- Be2PF (R-3m): r2SCAN+rVV10 K0 94 GPa
- Sc2HfS5 (C2/m, monoclinic): r2SCAN+rVV10 K0 55 GPa
- Tl2PdAs4Se6S2 (P-1, triclinic): r2SCAN+rVV10 K0 23 GPa
- CuCdO2 (P4/mmm, tetragonal): r2SCAN+U K0 154 GPa
- AlB2-type VB2 (P6/mmm): r²SCAN K0 296 GPa [measured: bulk modulus 262 GPa (high-pressure X-ray diffraction)]
- CoFeAu2O4 (P2/m, monoclinic): r2SCAN+U K0 172 GPa
- TiNb2 (P-3m1, trigonal): r2SCAN+rVV10 K0 157 GPa
- MgFe2As2 (P-4m2, tetragonal): r²SCAN K0 65 GPa
- YTaIr2Sb2 (I-42d, tetragonal): r²SCAN K0 151 GPa
- Sr3AgHBrF3 (Pmmn): r²SCAN K0 43 GPa
- Li3Ni7TiO11 (P1, triclinic): r²SCAN K0 170 GPa
- NaSrTa2O6 (R-3, rhombohedral): GGA-PBEsol K0 156 GPa
- marcasite FeTe2 (Pnnm): r²SCAN K0 97 GPa
- V6FeSi (Pm-3): r²SCAN K0 192 GPa
- Mg5Al6O14 (P2/m): r²SCAN K0 183 GPa
- SrFeCuAs2 (Cccm, orthorhombic): r²SCAN K0 63 GPa